1. B6C (space group R-3m): RPA@r2SCAN heat of formation -0.04 eV atom⁻¹
2. PrYO2 (praseodymium yttrium oxide) (space group R-3m): DFT-PBEsol total magnetic moment per atom 0.52 μ_B/atom
3. BeZnGe2P2As2 (space group P1): HSEsol+SOC volume 19.4 Å^3/atom
4. Ni-Ga-Al compound Ni2GaAl (space group P4/mmm): DFT-r2SCAN in-plane ρλ product 7.132 10⁻¹⁶ Ω m², bulk resistivity × MFP, c direction 7.674 10⁻¹⁶ Ω m²
5. CsK2Cu3As2 (cesium potassium copper arsenide) (space group R-3m), 2 GPa: DFT-r2SCAN (remark: doubtful) average ε_∞ 7.501, zero-frequency electronic refractive index (directional average) 2.739
6. tetragonal SrHfO3 (space group I4/mcm): HISS computed E_g^dir 6.618 eV [lab value: SrHfO3 (Pnma): band gap = 6.1 eV (film, spectroscopic ellipsometry)]
7. NaAgAl2S4 (space group I-4), -1% biaxial strain in the (001) plane: CHGNet 0.3.0 (machine-learned potential) lowest zone-centre optic mode frequency (negative when imaginary) 44.83 cm-1
8. Co3PtGeSi3 (space group R3): mBEEF electronic density of states near the Fermi level (within about 0.2 eV) 0.442 states/eV per atom
9. B2 MnPd (space group Pm-3m), +2.4% (001) biaxial strain: SCAN (remark: not the ground state) electronic density of states near the Fermi level (within about 0.2 eV) 0.362 states/eV per atom, spin polarization near the Fermi level -31.01 %, maximum spin magnetic moment on a single atom 4.154 μB [lab value: unstrained MnPd (P4/mmm): ordered moment = 4.4 μB (for Mn, neutron diffraction)]
10. Hf5ZrC (hafnium zirconium carbide) (space group Cm): DFT-PBEsol volume 19.7 Å^3/atom
11. CaRu2SiGe (space group I4mm): vdW-DF-cx heat of formation -0.59 eV atom⁻¹
12. Ba-La-Cd-Sn compound BaLaCd2Sn2 (space group P-3m1): MACE-MPA-0 (machine-learned potential) volume 31.3 Å^3/atom
13. Ba3SrBi2O (barium strontium bismuth oxide) (space group Immm): DFT-HSE06 mean shortest distance from Sr to any other atom 2.587 Å
14. Ba2ZrTaO6 (barium zirconium tantalum oxide) (space group Fm-3m): DFT (LDA) heat of formation -3.54 eV atom⁻¹
15. Al2GaN3 (aluminum gallium nitride) (space group R3): optB88-vdW volume 11.0 Å^3/atom
16. In3Al2NAs4 (space group Imm2): DFT-PBEsol volume 22.7 Å^3/atom
17. MgPd3Ag2 (space group P-3m1): rSCAN (remark: doubtful: it includes the strain energy of another functional's geometry) heat of formation -0.33 eV atom⁻¹
18. Pb3ZnSe4 (lead zinc selenide) (space group P4/mmm): DFT-r2SCAN lowest zone-centre optic mode frequency (negative when imaginary) -122.1 cm-1
19. LaZnGa3 (space group I4mm): DFT-PBEsol lowest zone-centre optic mode frequency (negative when imaginary) 51.85 cm-1, ρ_ab (phonon-limited, 300 K) 17.48 uOhm cm, phonon-limited resistivity along the c axis at 300 K 38.31 uOhm cm, electron-phonon coupling strength λ 0.302, electron MFP at 300 K 11.14 nm
20. Ti4AlGe (titanium aluminum germanide) (space group I422): DFT-r2SCAN volume 16.5 Å^3/atom
21. Ta-Ir-Al compound Ta2IrAl3 (space group P6_3/mmc): SevenNet-l3i5 (machine-learned potential) elastic stiffness constant C44 53.93 GPa, Poisson's ratio ν_H in the Hill approximation 0.357, polycrystalline longitudinal sound velocity 4.814 km/s, S-wave velocity of the polycrystalline material 2.268 km/s, θ_D from elastic constants 304.3 K
22. TiPt2Se3Te3 (space group P3m1): rev-vdW-DF2 volume 24.3 Å^3/atom
23. Ti2Sn3S7Se3 (space group P3m1), -1.5% [11-20] uniaxial strain: PET-OMAD-S+D3(BJ) (machine-learned potential) lowest zone-centre optic mode frequency (negative when imaginary) 20.25 cm-1
24. GaAlNP (space group P-4m2): DFT (LDA) heat of formation -0.62 eV atom⁻¹